DFT results

At the PBE+D3(BJ) level, WSnS3Se [P3m1] (+1% biaxial strain in the (0001) plane) shows a volume per atom of 21 Å3/atom. According to DFT (PBE), B2 AlRh has a volume per atom of 14 Å3/atom. At the DFT (PBE) level, In2Ga3Sb5 [R3m] shows a volume per atom of 33 Å3/atom. According to PET-MAD-S 1.6+D3(BJ) (machine-learned potential), Ga2AlN3 [P3m1] (+2.4% uniaxial strain along [11-20]) has a volume per atom of 11 Å3/atom. According to PET-MAD-S 1.6 (machine-learned potential), hcp cadmium has a volume per atom of 22 Å3/atom. Experiment gives Cd (P63/mmc) a volume of 21.59 Å³/atom (diffraction). According to DFT (r2SCAN), Sr2MgPb2O7 [P-42_1m] has a volume per atom of 17 Å3/atom. At the PET-MAD-S 1.6 (machine-learned potential) level, Pb2HfNbO6 [P4/mmm] shows a volume per atom of 14 Å3/atom. At the Stillinger-Weber (force field) level, Cd5Se2Te3 [R3m] shows a volume per atom of 31 Å3/atom. According to rigid-ion Morse (force field), Ba2ZrTiO6 [P4/mmm] (at 2 GPa) has a volume per atom of 14 Å3/atom. At the non-SCC DFTB (tight binding) level, stishovite (SiO2) [P42/mnm] (at 1.5 GPa) shows a volume per atom of 7 Å3/atom. In the lab, SiO2 (P42/mnm) at ambient pressure shows a volume of 7.77 Å³/atom (diffraction). At the GFN1-xTB (tight binding) level, NbMo2WSe8 [Pmm2] (-1.5% biaxial strain in the (010) plane) (remark: doubtful: it relaxed to a cell whose proportions differ from the given one's by over 8%) shows a volume per atom of 18 Å3/atom. At the MACE-MPA-0 (machine-learned potential) level, HfRu2TiO8 [Pm] (at 8 GPa) shows a volume per atom of 11 Å3/atom. At the vdW-DF-C09 level, Ru4Rh2CoNiAl8 [Cmmm] shows a volume per atom of 13 Å3/atom. At the optB88-vdW level, 1T-tin diselenide [P-3m1] shows a volume per atom of 27 Å3/atom. Experiment gives it a volume of 25.64 Å³/atom (diffraction). At the DFT (PBE) level, ScNbO4 (scandium niobate) [P-4m2] shows a volume per atom of 11 Å3/atom. According to DFT (PBE), hexagonal silver oxide has a volume per atom of 15 Å3/atom. Measurements on Ag2O (Pn-3m) find a volume of 17.98 Å³/atom (diffraction).